Crystal; Space group; Case; Theory; Remark; Result; experiment
Rb2KNF6; Fm-3m, no. 225; -; LDA; -; "hole mass (harmonic mean over directions) 1.587 m_e; shear modulus (Hill average) 22.85 GPa; Young's modulus (Hill average) 60.20 GPa; elastic constant C11 116.9 GPa; elastic constant C12 23.94 GPa"; -
ordered Bi2S1.5Te1.5; Cm, no. 8; -1.5% biaxial strain in the (0001) plane; rev-vdW-DF2; doubtful: it relaxed to a cell whose proportions differ from the given one's by over 8%; "hole mass (harmonic mean over directions) 0.630 m_e; energy relative to the unstrained cell 3.378 meV/atom; mean in-plane stress, positive in tension -1.207 GPa"; -
GaAl7P2As6; Pm, no. 6; +2% biaxial strain in the (100) plane; TASK; -; hole mass (harmonic mean over directions) 0.327 m_e; -
In2S2Se; R-3m, no. 166; -; r2SCAN+D3(BJ); -; "hole mass (harmonic mean over directions) 0.723 m_e; shear modulus (Hill average) 23.38 GPa; Young's modulus (Hill average) 58.75 GPa; elastic constant C11 120.5 GPa; elastic constant C12 43.05 GPa"; -
C2H3P; Cmc21, no. 36; -; LDA; -; hole mass (harmonic mean over directions) 2.145 m_e; -
ordered PbSe0.8Te0.2; I4/m, no. 87; -; r2SCAN+rVV10; -; hole mass (harmonic mean over directions) 0.128 m_e; -
SnCd6Se5Te2; R3m, no. 160; -; r2SCAN; -; hole mass (harmonic mean over directions) 0.937 m_e; -
La2AgAuO4; P-1, no. 2; +2% uniaxial strain along [010]; HSE06; doubtful; hole mass (harmonic mean over directions) 0.852 m_e; -
CdSiBr6; R-3, no. 148; -; BEEF-vdW; doubtful; hole mass (harmonic mean over directions) 1.817 m_e; -
wurtzite zinc sulfide; P63mc, no. 186; +3.6% shear strain between [1-100] and [11-20]; r2SCAN+D3(BJ); -; "hole mass (harmonic mean over directions) 0.508 m_e; energy relative to the unstrained cell 2.732 meV/atom; shear stress 1.267 GPa"; unstrained ZnS (P63mc): hole mass = 0.49 m_e (in the basal plane, top)
C2H6S6; P21/c, no. 14; -; r2SCAN+D3(BJ); -; hole mass (harmonic mean over directions) 2.956 m_e; -
C4S6; P21/c, no. 14; -2% biaxial strain in the (010) plane; r2SCAN+D3(BJ); -; hole mass (harmonic mean over directions) 1.797 m_e; -
Zn2TiO4; P4322; -1.5% biaxial strain in the (001) plane; r2SCAN; doubtful; hole mass (harmonic mean over directions) 1.606 m_e; -
InAlWO6; P-31c; -2.4% biaxial strain in the (11-20) plane; PBEsol; doubtful; hole mass (harmonic mean over directions) 1.612 m_e; -
K3SbO4; P-43n, no. 218; -; PBEsol; doubtful; hole mass (harmonic mean over directions) 7.195 m_e; -
wurtzite LiBr; P63mc; at 4.5 GPa; WC; -; hole mass (harmonic mean over directions) 0.871 m_e; -
SrSnF6; R-3, no. 148; -; GAM; doubtful; hole mass (harmonic mean over directions) 6.334 m_e; -
Ag6AsPS8; Pm, no. 6; -; PBEsol; -; hole mass (harmonic mean over directions) 0.831 m_e; -
C12H16NiO2S8; P-1; at 2 GPa; rVV10; doubtful; hole mass (harmonic mean over directions) 1.484 m_e; -
SrMoS4; I41/amd, no. 141; +1.5% biaxial strain in the (001) plane; r2SCAN; -; "hole mass (harmonic mean over directions) 2.042 m_e; energy relative to the unstrained cell 1.692 meV/atom; mean in-plane stress, positive in tension 0.704 GPa"; -
C16H4F6P2Se2; P-1, no. 2; at 1.5 GPa; LDA; -; hole mass (harmonic mean over directions) 2.004 m_e; -
Pd3Sb2S8; P-3m1, no. 164; -; rVV10; -; hole mass (harmonic mean over directions) 1.412 m_e; -
C22H12N2O2S; P-1, no. 2; at 1.5 GPa; HSE06+D3(BJ); doubtful; hole mass (harmonic mean over directions) 5.291 m_e; -
Cs2NbO3F; I4mm, no. 107; on the lattice of Rb2NbO3F; PBEsol; -; hole mass (harmonic mean over directions) 1.604 m_e; -
SiCl2F3I; Cmce; at 1 GPa; LDA; -; hole mass (harmonic mean over directions) 1.201 m_e; -
ordered GeS0.75Te0.25; C2/m, no. 12; -; r2SCAN; doubtful: the gap is so narrow that the bands may be inverted; hole mass (harmonic mean over directions) 0.041 m_e; -
H4MnAs3NS6; R3, no. 146; +0.75% biaxial strain in the (0001) plane; r2SCAN+rVV10; -; "hole mass (harmonic mean over directions) 1.857 m_e; largest spin moment on one atom 4.426 μB; energy relative to the unstrained cell 0.486 meV/atom; mean in-plane stress, positive in tension 0.573 GPa"; -
C18H8N4O2; C2/m, no. 12; -; LDA; -; hole mass (harmonic mean over directions) 1.629 m_e; -
LiGaGeO4; I-4, no. 82; -; PBEsol; doubtful; hole mass (harmonic mean over directions) 4.958 m_e; -
PbIn2SnO6; R-3; at 1.5 GPa; PBEsol; doubtful; hole mass (harmonic mean over directions) 1.338 m_e; -
Na2ZnSiSe4; I-4; at 4 GPa; r2SCAN; -; hole mass (harmonic mean over directions) 0.515 m_e; -
La3CuPbS7; P63, no. 173; -; PBEsol; -; hole mass (harmonic mean over directions) 1.075 m_e; -